DFT results

Compound  Space group  System  Functional  Remark  Result  experiment
Nb3GeO8  P4/mmm  -  MACE-MPA-0 (machine-learned potential)  -  formation energy per atom -2.24 eV/atom  -
ScAlN2  Imma  -  SevenNet-0 (machine-learned potential)  -  formation energy per atom -1.50 eV/atom  -
WMoSeTe3  P3m1  strained +1.5% in shear between [11-20] and [1-100]  HSE06@PBE  -  calculated direct band gap 1.538 eV  -
hcp elemental iron  P6_3/mmc  ε_[11-20] = +3%, uniaxial  r2SCAN  doubtful  DOS within ~0.2 eV of E_F 1.219 states/eV per atom; average Fermi velocity 3.615 10⁵ m/s  -
PtNiSi2  Pmn2_1  ε_[010] = -0.75%, uniaxial  PBEsol  -  largest Ni–ligand distance in the first coordination shell 2.798 angstrom; average lateral strain 0.245 %  -
Ga2TeSe  P3m1  -1.2% biaxial strain in the (0001) plane  PBE+D3(BJ)  -  mean atomic volume 26.7 A^3/atom  -
ilmenite-type MgSnO3  R-3  at 2.5 GPa  PBEsol  -  calculated bandgap 2.80 eV  MgSnO3 (phase not stated): optical gap = 3.38 eV (film, direct allowed, spray-deposited from 1:1 Mg:Sn solution, annealed at 500 C, Tauc plot)
InSbNAs  P3m1  -  LDA  -  formation energy per atom 0.24 eV/atom  -
CaMg  Imma  -  MS2  doubtful: it includes the strain energy of another functional's geometry  E − E(R-3m ordering) -31.58 meV/atom  -
SiSn  F-43m  ε_[111] = +1%, uniaxial  PBE  -  lattice parameter along the a axis 6.082 angstrom; volumetric mass density 4.335 g/cm³; average nearest-neighbour interatomic distance 2.630 angstrom; shortest bond length from Si to its first coordination sphere 2.630 angstrom; largest Si–ligand distance in the first coordination shell 2.643 angstrom; average lateral strain -0.170 %  -
TiPtTe4  P2/m  -  PBEsol  -  magnetic moment 0.00 μB/atom  -
CdHg2Te3  Imm2  (010) biaxial strain, ε = -2%  PET-OMat-S (machine-learned potential)  -  strain energy per atom 5.376 meV/atom; direction-averaged in-plane stress σ_ip (positive for tension) -1.195 GPa  -
GaAlAs2  P3m1  -  PBE  -  θ_D^el 347.2 K  -
Sc2ZrAs2Se2  Pmmm  (001) biaxial strain, ε = +2%  LDA  -  largest Sc–ligand distance in the first coordination shell 2.700 angstrom; out-of-plane strain ε_⊥ for the (001) orientation -0.507 %  -
Hf3Zr3N4  C2/m  +1.5% uniaxial strain along [001]  PBE  -  mean atomic volume 14.4 A^3/atom  -
WTiGe2  Pmm2  -  r2SCAN  -  lattice parameter along the a axis 3.129 angstrom; unit-cell parameter b 4.078 angstrom; lattice parameter c 4.910 angstrom; volumetric mass density 9.990 g/cm³; average nearest-neighbour interatomic distance 2.655 angstrom; shortest bond length from W to its first coordination sphere 2.645 angstrom  -
TiMoN2  P-6m2  at 3 GPa  PBEsol  -  mean atomic volume 9.6 A^3/atom  -
L10 PtPd  P4/mmm  -  PBE  -  DOS within ~0.2 eV of E_F 1.910 states/eV per atom; G_VRH 58.39 GPa; E_VRH 160.4 GPa; C11 313.2 GPa; C12 140.4 GPa; C13 182.8 GPa  -
Ti2SiGe  Pmmm  -  MACE-MPA-0 (machine-learned potential)  without LO-TO splitting  top zone-centre optical mode 344 1/cm  -
Mn3CuF8  P-42m  -  PET-OMat-S (machine-learned potential)  without LO-TO splitting  top zone-centre optical mode 406 1/cm  -
Cr6AlSiC4  P-6m2  -  PBEsol  -  formation energy per atom -0.12 eV/atom  -
YScAlN3  P3m1  (0001) biaxial strain, ε = +1.5%  MACE-MPA-0 (machine-learned potential)  -  strain energy per atom 6.697 meV/atom; direction-averaged in-plane stress σ_ip (positive for tension) 6.058 GPa  -
BaCuRuAs2  I-4m2  (001) biaxial strain, ε = +0.5%  PBE  -  mean atomic volume 21.8 A^3/atom  -
NiAs-type titanium monosulphide  -  -  PW91  -  DOS within ~0.2 eV of E_F 0.616 states/eV per atom; average Fermi velocity 2.671 10⁵ m/s  -
Cs2CaCl4  I4/mmm  on the lattice of Cs2CrCl4  LDA  -  calculated bandgap 4.91 eV  -
antiperovskite Fe3PdN  -  -  r2SCAN  -  DOS within ~0.2 eV of E_F 0.644 states/eV per atom; spin polarization near the Fermi level -79.88 %; highest spin moment of any atom 2.888 μ_B  -
SnGe  F-43m  -  PBE  -  bulk modulus 46 GPa  -
In5GaPBi5  Pmm2  -  PBE+D3(BJ)  doubtful: the average over energy may be far from the value at the Fermi level itself, and can even change the other way  DOS within ~0.4 eV of E_F 0.338 states/eV per atom  -
WMoS2Te2  -  2D sheet, isotropic in-plane strain of +2%  PBEsol  -  strain energy per atom 11.26 meV/atom; average in-plane stress (tensile positive) 2.744 N/m  -
Sn4S3Se5  Cm  (100) biaxial strain, ε = +1%  LDA  doubtful  electron effective mass m* 0.25 m0  -
ScIn2GaN4  Cm  -  PBEsol  -  electron effective mass m* 0.14 m0  -
alpha-elemental tin  Fd-3m  -  PBE+D3(BJ)  -  mean atomic volume 35.9 A^3/atom  volume = 34.19 Å³/atom (diffraction)